Computed values

1. rubidium auride (space group Pm3̄m, No. 221), gold-site cadmium, substituted fraction x = 1/16: r2SCAN+D4 (remark: doubtful) total spin moment ms of the cell 0.249 μ_B, maximum site-projected spin moment 0.031 μ_B
2. (001)-oriented Ge₂NiPd₂Ru surface (space group P4̄m2, No. 115), 13.0 Å thin film: PET-OMat-S (machine-learned potential) surface energy 1.07 J/m^2
3. BiSbSe2Te (space group R-3m), sheet, 1 layer: PBE+D3(BJ) calculated minimum direct band gap 1.234 eV; vs observed: bulk BiSbSe2Te (tetradymite solid solution, R-3m): band gap = 0.3 eV (77 K, scanning tunneling spectroscopy)
4. CN₂Ti₃ (space group Immm, No. 71), neutral nitrogen-on-carbon antisite, 30-atom supercell, elemental reference states: SevenNet-l3i5 (machine-learned potential) E_form -1.68 eV
5. (100)-oriented Au₅Mn₂ surface (space group C2/m, No. 12), 4.5 Å thin film: GGA-PBEsol average nearest-neighbor distance ⟨dNN⟩ 2.727 Å, film thickness t from the outermost nuclear positions 3.536 Å, minimum nearest-neighbour distance 2.712 Å
6. Li₄P₃SbZn₄ (space group P4̄3m, No. 215): GGA-PBEsol directionally averaged hole effective mass (harmonic mean) 0.163 m_0, VRH shear modulus G 45.40 GPa, aggregate Young's modulus Y (VRH) 109.5 GPa, highest Γ-point phonon frequency of the simulation cell 400.9 cm-1, ΔH_mix relative to LiZnP (F4̄3m) and LiZnSb (F4̄3m) 34.36 meV/atom, VRH Poisson's ratio 0.206
7. Ga₂SSe, neutral vacancy on the selenium sublattice in a sheet, 36-atom supercell: rev-vdW-DF2 (remark: doubtful) EA 5.03 eV
8. Sn2Ge2SSe3 (space group Pm): GGA-PBE directionally averaged hole effective mass (harmonic mean) 0.255 m_0
9. CaFeO₇P₂ (space group P1̄, No. 2), phosphorus-site arsenic (site 1 of 2), substituted fraction x = 1/8: GGA-PBEsol (remark: doubtful) substitutional energy 4.01 eV
10. 2H-WTe2 (space group P63/mmc), sheet, 3 layers: LDA VBM depth below vacuum 4.94 eV
11. In₆SSe₂Te₃ (space group P3m1, No. 156), indium-site cadmium (site 5 of 6), x_Cd = 16.7%: r2SCAN+D3(BJ) lattice parameter a 4.153 Å, lattice parameter c 25.46 Å, avg. dopant–NN distance (4 neighbors) 2.769 Å, atomic volume change ΔΩ/Ω0 -1.278 %
12. (100)-oriented rubidium germanium trichloride surface (space group P2₁/m, No. 11), 10.9 Å thin film: PBE+D3(BJ) EA 1.93 eV